DFT results

According to DFT (PBEsol), delafossite silver indium oxide (remark: without LO-TO splitting) has a highest optical phonon frequency at Γ of 601 cm-1. Experiment gives AgInO2 (R-3m) a highest zone-centre phonon of 614 cm⁻¹ (3-layer polytype, powder, Raman).
At the r2SCAN meta-GGA level, hexagonal La2O3 (P-3m1) (+2.4% shear strain between [0001] and [11-20]) (remark: without LO-TO splitting) shows a highest optical phonon frequency at Γ of 443 cm-1. Experimentally, unstrained La2O3 (P-3m1) has a highest zone-centre phonon of 408 cm⁻¹ (single crystal, Raman spectroscopy).
According to DFT (PBEsol), CdTiO3 (cadmium titanate) (Cmc2_1) (remark: without LO-TO splitting) has a highest optical phonon frequency at Γ of 694 cm-1. Experimentally, CdTiO3 (R-3) has a highest zone-centre phonon of 694 cm⁻¹ (powder, Raman spectroscopy).
According to PET-OMat-S (machine-learned potential), AgEuFSe (P4/nmm) (uniaxially strained by +3% along [110]) (remark: without LO-TO splitting) has a highest optical phonon frequency at Γ of 260 cm-1.
At the SG4 level, NiAs-type barium oxide (uniaxially strained by -2.4% along [1-100]) (remark: without LO-TO splitting) shows a highest optical phonon frequency at Γ of 428 cm-1. Experiment gives unstrained BaO (Fm-3m) a highest zone-centre phonon of 146 cm⁻¹ (infrared TO mode).
At the PET-OMat-S (machine-learned potential) level, diyttrium carbide electride (R-3m) ([11-20]–[1-100] shear strain: +3%) (remark: without LO-TO splitting) shows a highest optical phonon frequency at Γ of 381 cm-1.
According to PET-MAD-S 1.6 (machine-learned potential), Au2SbSc (I4/mmm) (remark: without LO-TO splitting) has a highest optical phonon frequency at Γ of 213 cm-1.
At the DFT (PBEsol) level, Hg2STe (R3m) (remark: without LO-TO splitting) shows a highest optical phonon frequency at Γ of 261 cm-1.
According to PET-OMat-S (machine-learned potential), B20 cobalt monosilicide (P2_13) (uniaxial strain ∥ [110]: +2.4%, transverse dimensions constant) (remark: without LO-TO splitting) has a highest optical phonon frequency at Γ of 418 cm-1. In experiments on unstrained CoSi (B20 cubic, P213), the highest zone-centre phonon is 423.4 cm⁻¹ (single crystal, 40 K, inelastic neutron scattering).
According to DFT (PBEsol), AgPtRuTi (Pmmm) (remark: without LO-TO splitting) has a highest optical phonon frequency at Γ of 231 cm-1.
At the rVV10 level, BrCdI3Zn (P1) (remark: without LO-TO splitting) shows a highest optical phonon frequency at Γ of 193 cm-1.
According to DFT (PBEsol), GeRu2SiY (I4mm) (under biaxial strain of +3% in the (001) plane) (remark: without LO-TO splitting) has a highest optical phonon frequency at Γ of 375 cm-1.